[r²SCAN] Se4TaW, sheet (remark: doubtful: it includes the strain energy of another functional's geometry): formation energy per atom = -0.74 eV/atom
[GGA-PBEsol] YIn4N5 (space group R-3m): calculated Eg^dir = 0.525 eV
[DFT-LDA] CrMnP2 (space group Pnnm): density of states within about 0.2 eV of the Fermi energy = 0.688 states/eV per atom, spin polarisation in the vicinity of the Fermi level = 6.19 %, largest single-site spin moment (m_max) = 0.479 μ_B
[GGA-PBEsol] ZrSi3O8 (space group C2): minimum distance from O to its nearest neighbors = 1.619 Å, distance from O to its farthest first-shell neighbor = 1.631 Å
[GGA-PBEsol] MoP3TaW (space group P-6): density of states within about 0.2 eV of the Fermi energy = 0.322 states/eV per atom, directionally averaged bare plasma frequency = 3.693 eV, free-carrier plasma energy in the ab plane = 3.497 eV, intraband plasma energy for polarisation parallel to the c axis = 4.058 eV, ⟨ρλ⟩ (orientational average) = 19.01 10⁻¹⁶ Ω m², basal-plane ρλ = 20.29 10⁻¹⁶ Ω m²
[GGA-PBE] Y2GeSiO7 (space group Cm), -0.75% uniaxial strain along [001]: average electron effective mass = 0.48 m0
[GGA-PBEsol] SiSn (space group P6_3mc), +2% strain applied along the [1-100] axis: lowest ω_opt(Γ) (< 0 if imaginary) = 43.07 cm-1
[GGA-PBEsol] AlIn2P2Sb (space group Imm2), -3% biaxial (001) strain at constant perpendicular cell length: strain energy = 23.68 meV per atom, half-trace of the in-plane stress tensor (compression negative) = -4.845 GPa
[GGA-PBEsol] HfS2Se2Sn (space group Cm), (001)-plane biaxial strain: +2.4%: atomic volume = 25.2 Å^3/atom
[GGA-PBEsol] NbO5Ta (space group Cm): calculated energy band gap = 2.05 eV
[GGA-PBEsol] hcp Ta (space group P6_3/mmc): atomic volume = 18.2 Å^3/atom; vs observed: Ta (P-421m): volume 18.44 Å³/atom (295 K, diffraction)
[PBEsol+D3(BJ)] GeO2 (space group C2/c), +1% biaxial (001) strain at constant perpendicular cell length: calculated energy band gap = 3.46 eV; vs observed: unstrained GeO2 (rutile, P42/mnm): band gap 4.68 eV
[Tersoff (force field)] 4H-Ge (space group P63/mmc): ΔE relative to P43212 = -484.7 meV per atom
[r²SCAN] HfTi3Si4 (space group P21/m), -0.75% uniaxial strain along [100]: distance from Ti to its farthest first-shell neighbor = 2.828 Å, mean strain normal to the load axis = 0.173 %
[GGA-PBEsol] HfZr4Se10 (space group R-3m): formation energy per atom = -1.09 eV/atom
[r²SCAN] CoMnNiW (space group Fmmm): density of states at the Fermi level = 1.073 states/eV per atom
[HSE06@PBE] F2INaO2 (space group Cmcm): calculated energy band gap = 5.70 eV
[revTPSS] CoNiB2 (space group Pmn21) (remark: doubtful: it includes the strain energy of another functional's geometry): formation energy per atom = -0.38 eV/atom
[rev-vdW-DF2] B2Te5 (space group I4/m): hole effective mass (harmonic mean over directions) = 0.300 m0, Voigt–Reuss–Hill shear modulus = 25.50 GPa, modulus of elasticity (Hill average) = 59.11 GPa, elastic stiffness c11 = 57.77 GPa, elastic stiffness c12 = 0.10 GPa
[GGA-PBE] N2SiZn (space group R-3m), (0001)-plane biaxial strain: -3%: strain energy = 32.19 meV per atom, half-trace of the in-plane stress tensor (compression negative) = -20.47 GPa
[GGA-PBEsol] Al3GaO6 (space group Cm), -0.8% strain applied along the [001] axis: atomic volume = 9.7 Å^3/atom
[WC] AlIrMnTa (space group F-43m) (remark: doubtful): density of states within about 0.2 eV of the Fermi energy = 0.035 states/eV per atom
[MACE-MPA-0+D3(BJ) (machine-learned potential)] BiSb5Te6 (space group P3m1): atomic volume = 31.7 Å^3/atom
[GGA-PBE] O5VW (space group Pmm2), (001)-plane biaxial strain: +4.5%: lattice parameter along the a axis = 4.015 Å, lattice parameter b = 12.85 Å, unit-cell parameter c = 3.790 Å, density = 5.349 g/cm³, average nearest-neighbor distance = 1.858 Å, minimum distance from V to its nearest neighbors = 1.656 Å